DFT results

## K2CdHgSb2 [P-6m2]
DFT (PBEsol) results
heat of formation: -0.4 eV per atom

## LaRh2Zn3 [P6/mmm, hexagonal], -1% uniaxial strain along [1-100]
HISS results
theoretical bandgap: 0.0 eV

## Al5As3P2 [I-4m2, tetragonal]
WC results
heat of formation: -0.5 eV per atom

## CrB-type vanadium monoboride [Cmcm, orthorhombic]
r2SCAN meta-GGA results
remark: without LO-TO splitting
highest Γ-point phonon frequency: 790 cm⁻¹

## K5PS [P4/mmm, tetragonal]
DD-RSH-CAM results
theoretical bandgap: 1.6 eV

## AgAsN2 [I-42d, tetragonal]
r2SCAN meta-GGA results
remark: doubtful: two programs disagree under PBEsol
theoretical bandgap: 0.8 eV

## CdS3Sr2 [Immm, orthorhombic]
HSE06 hybrid DFT results
atomic volume: 25 Å³ per atom

## Au2HPS4 [P1], +2% biaxial strain in the (001) plane
r2SCAN meta-GGA results
remark: without LO-TO splitting
highest Γ-point phonon frequency: 2606 cm⁻¹

## calcium magnesium silicide [P4/nmm, tetragonal]
DFT-LDA results
atomic volume: 22 Å³ per atom
experimental value: CaMgSi (Pnma): volume = 22.68 Å³/atom (100 K, diffraction)

## arsenic trioxide [P31c, trigonal], at 5 GPa
BLYP results
theoretical minimum direct band gap: 2.660 eV
experimental value: As2O3 (monoclinic, P21/c) at ambient pressure: band gap = 4.0 eV

## ClLiO2 [C2/c, monoclinic]
DFT (PBEsol) results
transverse acoustic velocity vT in polycrystalline form: 2.279 km s⁻¹
Debye temperature ΘD from the average sound velocity: 332.1 K

## AgSr2Zn [P4/mmm, tetragonal]
r2SCAN meta-GGA results
atomic volume: 30 Å³ per atom

## BrCl3CsCu2Tl [P1, triclinic]
PET-OMAD-S (machine-learned potential) results
Hill shear modulus: 3.52 GPa
Young's modulus (Voigt–Reuss–Hill average): 9.44 GPa
maximum zone-centre vibrational frequency of the computational cell: 392.5 cm⁻¹
E_mix (ref. CsTlCu2Cl4 and CsTlCu2Br4, both I222): -1.397 meV per atom
Hill-averaged Poisson ratio: 0.343
vL (polycrystal): 1.831 km s⁻¹

## Pb5Se3Te2 [R3m, rhombohedral]
HSE06 hybrid DFT results
theoretical minimum direct band gap: 1.690 eV

## C4GeSi3Sn2 [R3m, rhombohedral], at 6 GPa
r2SCAN meta-GGA results
remark: without LO-TO splitting
highest Γ-point phonon frequency: 845 cm⁻¹

## Ni3In [Pm-3m]
r2SCAN meta-GGA results
remark: without LO-TO splitting
highest Γ-point phonon frequency: 257 cm⁻¹

## CuPSe [Pmn21, orthorhombic]
DFT-LDA results
atomic volume: 17 Å³ per atom

## Cd2HgS2Se [Imm2, orthorhombic]
DFT (PBEsol) results
remark: doubtful: it relaxed to a cell whose proportions differ from the given one's by over 8%
atomic volume: 26 Å³ per atom

## CaPdGa2Si [Imm2]
DFT (PBEsol) results
room-temperature resistivity: 17 uOhm cm

## Au2In2Sb [P-3m1, trigonal], -4.5% uniaxial strain along [11-20]
DFT (PBEsol) results
remark: doubtful: the k-mesh, or the interpolation on it, may be too coarse
E_strained − E_unstrained: 0.690 meV per atom
longitudinal stress in uniaxial tension (+) or compression (−): -0.684 GPa

## GeMo2Sn3 [Fmm2, orthorhombic]
DFT (PBEsol) results
min. optical phonon freq. at Γ (imag. as negative): 106.3 cm⁻¹

## CsIn2 [Imma, orthorhombic]
DFT (PBEsol) results
min. optical phonon freq. at Γ (imag. as negative): 38.82 cm⁻¹

## Cr8NbTa3 [P-4m2, tetragonal]
r2SCAN-L results
electronic DOS in a window of about ±0.4 eV centered on the Fermi energy: 1.059 states/eV per atom

## Mg2CdZn3S6 [P3m1]
r2SCAN meta-GGA results
remark: doubtful
harmonic average of the effective mass of holes over crystal directions: 0.659 m_e